## SnGe [I-4m2], -0.5% biaxial strain in the (110) plane
DFT (LDA) results
density of states within about 0.2 eV of the Fermi level: 0.410 states/eV per atom
mean Fermi velocity: 13.06 10⁵ m/s
energy relative to the unstrained cell: 0.479 meV/atom
mean in-plane stress, positive in tension: -0.746 GPa

## MoTiTe$_4$ [P$\bar{3}$m1]
DFT (r2SCAN) results
density of states within about 0.2 eV of the Fermi level: 0.430 states/eV per atom

## AgCuSn [I4/mmm]
revTPSS results
density of states within about 0.2 eV of the Fermi level: 0.320 states/eV per atom

## Zr$_2$TaTiSi$_4$ [Pm], +3% uniaxial strain along [100], other dimensions held
DFT-PBEsol results
density of states within about 0.2 eV of the Fermi level: 0.430 states/eV per atom
energy relative to the unstrained cell: 13.72 meV/atom
uniaxial stress, positive in tension: 8.817 GPa

## Ti$_2$Nb$_3$Mo$_3$ [Pmm2]
DFT (r2SCAN) results
density of states within about 0.2 eV of the Fermi level: 1.179 states/eV per atom

## WMo$_2$CrN$_4$ [P3m1]
LDA (VWN) results
remark: doubtful
density of states within about 0.2 eV of the Fermi level: 0.498 states/eV per atom

## SbBN2 [Pmmn]
DFT-PBE results
density of states within about 0.2 eV of the Fermi level: 0.280 states/eV per atom

## Ru$_7$Co [Pmmm], +2.4% biaxial strain in the (001) plane
DFT-PBEsol results
density of states within about 0.2 eV of the Fermi level: 1.244 states/eV per atom
spin polarisation near the Fermi level: -7.93 %
largest spin moment on one atom: 1.441 μB

## RuCoPdNi [Pmmm], on the lattice of FeCoPdNi
PW91 results
density of states within about 0.2 eV of the Fermi level: 1.574 states/eV per atom
mean Fermi velocity: 2.565 10⁵ m/s
spin polarisation near the Fermi level: -13.06 %
largest spin moment on one atom: 1.586 μB

## NbSi$_2$C$_3$ [I$\bar{4}$m2]
DFT (r2SCAN) results
density of states within about 0.2 eV of the Fermi level: 0.445 states/eV per atom

## MnPtIn [P6$_3$/mmc]
DFT-PBE results
density of states within about 0.2 eV of the Fermi level: 0.546 states/eV per atom
spin polarisation near the Fermi level: -34.89 %
largest spin moment on one atom: 3.809 μB

## NiCu$_2$Zn [P4/mmm], at 4.5 GPa
DFT-PBE results
density of states within about 0.2 eV of the Fermi level: 0.272 states/eV per atom
mean Fermi velocity: 6.452 10⁵ m/s

## RbN$_2$ [I4/mmm]
DFT-PBE results
density of states within about 0.2 eV of the Fermi level: 0.776 states/eV per atom
mean Fermi velocity: 2.890 10⁵ m/s
elastic constant C11: 25.17 GPa
elastic constant C12: 25.89 GPa
elastic constant C13: 1.48 GPa
elastic constant C33: 85.00 GPa

## BaSb$_2$ [P2$_1$/m], +3% biaxial strain in the (001) plane, other dimensions held
SCAN results
density of states within about 0.2 eV of the Fermi level: 0.159 states/eV per atom

## LaCrGe$_3$ [P6$_3$/mmc], -3% biaxial strain in the (0001) plane
PW91 results
density of states within about 0.2 eV of the Fermi level: 0.362 states/eV per atom
spin polarisation near the Fermi level: -49.84 %
largest spin moment on one atom: 1.688 μB
experimental value: unstrained LaCrGe3 (P63/mmc): ordered moment 1.22 μB (for Cr, by neutron diffraction)

## Pb$_3$Ge$_5$ [Pm], on the lattice of Sn3Ge5
DFT (r2SCAN) results
density of states within about 0.2 eV of the Fermi level: 0.380 states/eV per atom

## HfRuCoNi [F$\bar{4}$3m]
PBE+rVV10L results
density of states within about 0.2 eV of the Fermi level: 0.747 states/eV per atom
mean Fermi velocity: 1.911 10⁵ m/s
spin polarisation near the Fermi level: -63.98 %
largest spin moment on one atom: 1.817 μB

## Ti$_2$SiGe [C2/m], +2% biaxial strain in the (001) plane, other dimensions held
DFT (r2SCAN) results
density of states within about 0.2 eV of the Fermi level: 0.548 states/eV per atom
energy relative to the unstrained cell: 11.14 meV/atom
mean in-plane stress, positive in tension: 5.812 GPa

## Sn$_2$Ge$_3$ [Cm], +0.75% biaxial strain in the (001) plane
DFT-PBEsol results
density of states within about 0.2 eV of the Fermi level: 0.056 states/eV per atom
energy relative to the unstrained cell: 0.869 meV/atom
mean in-plane stress, positive in tension: 0.756 GPa

## Zr$_2$SSe$_2$Te, nanosheet, +1% biaxial strain in its plane
DFT-PBE results
remark: doubtful
density of states within about 0.2 eV of the Fermi level: 0.103 states/eV per atom

## PdCo$_3$ [R$\bar{3}$m], -2.25% biaxial strain in the (0001) plane
rSCAN results
density of states within about 0.2 eV of the Fermi level: 0.883 states/eV per atom
mean Fermi velocity: 3.590 10⁵ m/s
spin polarisation near the Fermi level: -67.36 %
largest spin moment on one atom: 1.970 μB

## BaCrSb$_2$ [I4/mmm], at 4.5 GPa
WC results
density of states within about 0.2 eV of the Fermi level: 0.671 states/eV per atom
largest spin moment on one atom: 3.309 μB

## BiSbSeTe$_2$ [Imm2], +2.25% uniaxial strain along [100]
PBE+D3(BJ) results
density of states within about 0.2 eV of the Fermi level: 0.608 states/eV per atom

## Sn2RuTaO6 [Fm-3m]
DFT (r2SCAN) results
density of states within about 0.2 eV of the Fermi level: 0.279 states/eV per atom
spin polarisation near the Fermi level: -99.49 %
largest spin moment on one atom: 0.783 μB